Simulation summary

Within DFT (PBEsol), monoclinic CuMnO2 (C2/m) is found to have a maximum site-projected spin moment of 3.200 μ_B. Experiment gives CuMnO2 (C2/m) an ordered moment of 3.03 μB (for Mn, roughly, at 4 K, by neutron diffraction, on a powder).
Within PBE+U, triclinic CsMnMo2O8 (P-1) is found to have a maximum site-projected spin moment of 3.830 μ_B.
Within DFT (PBE), corundum-type vanadium sesquioxide is found to have a maximum site-projected spin moment of 1.063 μ_B. Measurements on it find an ordered moment of 1.2 μB (for V).
Within r2SCAN meta-GGA, trigonal manganese(II) iodide (MnI2) (P-3m1) (remark: not the ground state) is found to have a maximum site-projected spin moment of 4.375 μ_B. When it is measured, the ordered moment is 4.6 μB (hexagonal, for Mn, neutron diffraction).
orthorhombic Gd2CO5 (Cmcm) was studied in PBE+U, where its maximum site-projected spin moment equals 6.840 μ_B.
Within r2SCAN meta-GGA, Na2CdCrF7 (Ima2) is found to have a maximum site-projected spin moment of 2.870 μ_B.
Within DFT (PBE), rhombohedral Rb4CrPtF12 (R-3m) (with the lattice vectors of K4CrPtF12) is found to have a maximum site-projected spin moment of 1.600 μ_B.
monoclinic K3CoO3 (C2/m) was studied in r2SCAN meta-GGA, where its maximum site-projected spin moment equals 2.860 μ_B.